When a free-standing 2D crystal of GaS (space group #186) (number of layers: 2) is calculated with PBE+D3(BJ), the electron affinity (EA) is 3.87 eV. We ran GGA-PBEsol on a free-standing 2D crystal of rhombohedral BN (number of layers: 2) (remark: doubtful) and found that its electron affinity (EA) is 1.43 eV. Measurements on BN (cubic, F-43m) find an electron affinity of -0.3 eV. We ran optB88-vdW on a free-standing 2D crystal of Janus PtSSe (space group #156) (1 layer thick) (remark: doubtful) and found that its electron affinity (EA) is 4.80 eV. We ran HSE on the (11-20) surface of wurtzite MgO (space group P63mc) (6.6 Å film) and found that its electron affinity (EA) is 2.15 eV. In the lab, MgO (Fm-3m) shows an electron affinity of 1.2 eV. We ran DFT-LDA on the (11-20) surface of Mg3SSe2 (space group P3m1) (4.1 Å film) and found that its electron affinity (EA) is 3.59 eV. When alpha-cristobalite SiO₂(001) (space group #92) (5.3 Å thick) is calculated with HSE06@PBE, the electron affinity (EA) is 3.92 eV. Experimentally, SiO2 (amorphous) has an electron affinity of 0.9 eV (298 K). When Ga₅AlAs₆(010) (space group #8) (18.3 Å thick) is calculated with GGA-PBE, the electron affinity (EA) is 4.15 eV. When a free-standing 2D crystal of MgZnCl₄ (space group #12) (1 layer thick) is calculated with PBE+D3, the electron affinity (EA) is 3.48 eV. When a free-standing 2D crystal of SnPtS₂TeSe is calculated with HSEsol, the electron affinity (EA) is 4.64 eV. When a free-standing 2D crystal of SnO₂ is calculated with PBE+D3(BJ), the electron affinity (EA) is 6.10 eV. We ran GGA-PBE on cubic RbBH₄(001) (space group #216) (10.4 Å thick) and found that its electron affinity (EA) is 0.95 eV. When cubic InN(110) (5.4 Å thick) is calculated with r²SCAN, the electron affinity (EA) is 4.52 eV. Experimentally, InN (P63mc) has an electron affinity of 5.8 eV (approximate value). When the (100) surface of InAlO3 (space group C2/m) (6.3 Å film) is calculated with WC, the electron affinity (EA) is 4.27 eV. When a free-standing 2D crystal of AlIn₅Te₃Se₃ is calculated with DFT-LDA (remark: doubtful), the electron affinity (EA) is 4.45 eV. When the (001) surface of CsI3 (space group Pnma) (5.2 Å film) is calculated with MS2, the electron affinity (EA) is 3.92 eV. We ran GGA-PBE on Ge₂STe(010) (space group #8) (4.0 Å thick) and found that its electron affinity (EA) is 3.95 eV. We ran rev-vdW-DF2 on a free-standing 2D crystal of Hf₄S₅Se₃ (space group #8) (1 layer thick) and found that its electron affinity (EA) is 5.26 eV. When the Cd_Ga defect in a sheet of InGaS₂ (substituted fraction x = 1/9) is calculated with GGA-PBEsol (remark: doubtful), the electron affinity (EA) is 5.94 eV. We ran DFT-LDA on a free-standing 2D crystal of SnPtSe₂S₂ and found that its electron affinity (EA) is 5.01 eV. We ran HSE06+D3(BJ) on the (100) surface of Nb2S5 (space group C2) (19.5 Å film) and found that its electron affinity (EA) is 5.61 eV. When KYF₄(11-20) (space group #166) (4.0 Å thick) is calculated with PBE0, the electron affinity (EA) is 0.67 eV. We ran PBE+D3(BJ) on InAl₂Sb₃(010) (space group #44) (6.7 Å thick) and found that its electron affinity (EA) is 4.69 eV. We ran rev-vdW-DF2 on a sheet of orthorhombic GeS (space group Pnma) (1 layer) and found that its electron affinity (EA) is 3.52 eV. In experiments on GeS (Pnma), the electron affinity is 4.11 eV (photoemission ionisation energy minus band gap). When Li₂PdH₄(101) (space group #139) (14.7 Å thick) is calculated with GGA-PBE, the electron affinity (EA) is 3.80 eV. When cubic CdSe(110) (space group #216) (8.7 Å thick) is calculated with r²SCAN, the electron affinity (EA) is 4.22 eV. In the lab, CdSe (P63mc) shows an electron affinity of 4.95 eV (approximate value). We ran PBE0@PBE on Pb₂SeS(110) (space group #123) (12.2 Å thick) and found that its electron affinity (EA) is 2.85 eV. We ran HSE06@PBE on YZnAsO(100) (space group #129) (7.9 Å thick) and found that its electron affinity (EA) is 2.48 eV. We ran HSE06@PBE on a free-standing 2D crystal of CdGeI₄ (space group #6) (number of layers: 2) (remark: doubtful: the step to a band edge, which was taken from another method's bands, may not hold here) and found that its electron affinity (EA) is 3.67 eV. We ran RPBE on a free-standing 2D crystal of Mo₂S₃Te and found that its electron affinity (EA) is 3.87 eV. When In₃AlGa₂P₃As₃(10-10) (space group #157) (6.2 Å thick) is calculated with GGA-PBEsol, the electron affinity (EA) is 4.48 eV. When the (11-20) surface of hexagonal-diamond Ge (space group P63/mmc) (8.0 Å film, hydrogen-capped) is calculated with GGA-PBE, the electron affinity (EA) is 3.33 eV. When a free-standing 2D crystal of 2H-WSSe (number of layers: 3) is calculated with PBE+D3(BJ) (remark: doubtful), the electron affinity (EA) is 3.30 eV.